compound	symmetry	system	measured	functional	remark	result
AgAuCuZn intermetallic	Pmmm	at the lattice parameters of RhAuCuZn	-	rMS-RPBEl	-	electronic DOS in a window of about ±0.2 eV centered on the Fermi energy 0.278 states/eV per atom; average vF 9.893 10⁵ m/s
AgTlSe₂ (silver thallium selenide)	R3̄m	-	AgTlSe2 (P-31m): volume = 28.01 Å³/atom (diffraction)	LDA	-	atomic volume 22.1 Å^3/atom
chalcopyrite Ga₀.₅Al₀.₅N	-	-	-	RPA@r2SCAN	-	relative energy vs. the P4̄m2 polymorph -2.84 meV/atom
ordered Ta₀.₅Nb₁.₅V₃Al	R3m	-	-	r2SCAN	-	atomic volume 15.2 Å^3/atom
NiAs-type chromium monoselenide	P6₃/mmc	-	-	r2SCAN	not the ground state	net magnetization 2.00 μB/atom
o-MAX TiMo₂AlC₂	-	-	-	r2SCAN	-	phonon-limited in-plane resistivity ρab at room temperature 44.51 μΩ·cm; phonon contribution to the c-axis resistivity at room temperature 102.1 μΩ·cm; electron-phonon coupling constant λ 0.580; 300 K electron mean free path 3.170 nm
LaSH	P-6m2	-	-	PET-OMat-S (machine-learned potential)	-	lowest zone-center optical phonon frequency (negative if imaginary) 192.1 cm⁻¹
MgSnP₂O₈	C2/m	-1% (100) biaxial strain	-	r2SCAN	-	atomic volume 11.2 Å^3/atom
HfFeGa5	P4/mmm	-3.6% uniaxial strain along [100]	-	PBEsol	-	electronic DOS in a window of about ±0.2 eV centered on the Fermi energy 0.342 states/eV per atom; total energy per atom referenced to zero strain 12.51 meV/atom; stress along the uniaxial loading direction (positive for tension) -7.087 GPa
Ca4CdCuO6	C2/m	-	-	AM05+U	doubtful: it includes the strain energy of another functional's geometry	energy relative to the composition-weighted average of Ca₂CuO₃ and Ca₂CdO₃ in their Immm forms -1.057 meV/atom
IrSi2	P-62m	-	-	PBEsol	-	calculated bandgap energy 0.00 eV
BaTiP₂S₈	P3̄	-	-	PET-OMat-S+D3(BJ) (machine-learned potential)	-	Hill-averaged shear modulus GH 26.41 GPa; Young's modulus (Voigt–Reuss–Hill average) 64.62 GPa; C11 90.55 GPa; C12 16.65 GPa; C13 24.84 GPa; C33 47.94 GPa
Y₂SnMoO₈ (yttrium tin molybdenum oxide)	I4̄	-	-	r2SCAN	without LO-TO splitting	ω_max(Γ) 861 cm⁻¹
VRuSi (vanadium ruthenium silicide)	I4mm	-	-	HISS	-	calculated bandgap energy 0.00 eV
SrCaNBr	R3̄m	-	-	AM05	-	electron band mass 0.56 m0
Zr2Pd3Ag	P4mm	-	-	LAK	-	atomic volume 18.7 Å^3/atom